Computed values

PBE0 gives half-Heusler HoNiSb (at the r²SCAN equilibrium geometry) (remark: 4f levels left out) a theoretical smallest valence-to-conduction band separation at the same k-point of 2.10 eV.
HSEsol predicts that beryllium aluminate (Pnma) has a theoretical energy band gap of 8.48 eV. In the lab, it shows a band gap of 9.0 eV (approximate value).
HSEsol predicts that Na2IrO3 (C2/m) has a volume of 11.0 Å³/atom.
r2SCAN predicts that chalcopyrite zinc silicon arsenide (I-42d) has a low-frequency dielectric constant of 12.6.
PBEsol gives A15 trivanadium silicide a net spin moment of 0.00 μ_B/atom.
LAK gives Tl3TaS4 (I-43m) a lattice parameter a of 7.927 Å. Experiment gives it a = 7.67 Å (diffraction).
PBE gives zircon-type yttrium chromate(V) a K0 of 124 GPa. In the lab, YCrO4 (I41/amd) shows a bulk modulus of 136 GPa (zircon, powder, 300 K, high-pressure XRD).
HSE06, corrected for spin-orbit coupling gives B2 thallium chloride a formation energy of -0.94 eV per atom. In experiments on it, the formation enthalpy is -204.1 kJ/mol (298 K).
MS2 gives ThCr2Si2-type BaPd2As2 (I4/mmm) a vL of 3.87 km/s, a transverse acoustic velocity of 2.16 km/s and a θD of 258 K. As measured, BaPd2As2 (ThCr2Si2-type tetragonal, I4/mmm) has a Debye temperature of 144 K (single crystal, calorimetric, specific heat).
r2SCAN+rVV10 gives rock salt barium selenide a cohesive energy of 4.86 eV per atom. As measured, it has a cohesive energy of 800 kJ/mol (heats of formation).
HSE06 gives La10OSe14 (I41/acd) (using the r2SCAN-rVV10 relaxed structure) a theoretical energy band gap of 2.29 eV.
PBE0 gives dimorphite (tetraarsenic trisulfide) (Pnma) (remark: it relaxed far from the starting structure) a theoretical smallest valence-to-conduction band separation at the same k-point of 3.98 eV.
BLYP predicts that BaTe4O9 (C2/c) has a low-frequency dielectric constant of 20.8. As measured, BaTe4O9 (monoclinic) has a static permittivity of 17.5 (ceramic, microwave).
r2SCAN+D4 predicts that Rb(H2SeO3)(HSeO3) (P212121) has a volume of 13.5 Å³/atom. Measurements on it find a volume of 13.74 Å³/atom (diffraction).
BLYP predicts that YCo3B2 (P6/mmm) has a vL of 6.86 km/s, a transverse acoustic velocity of 3.90 km/s and a θD of 575 K. Experiment gives YCo3B2 (P6/mmm) a Debye temperature of 573 K (calorimetric, specific heat).
optB86b-vdW predicts that rock salt europium telluride has a vL of 3.23 km/s, a transverse acoustic velocity of 1.93 km/s and a θD of 189 K. In the lab, it shows a Debye temperature of 189 K (NaCl type, from elastic constants).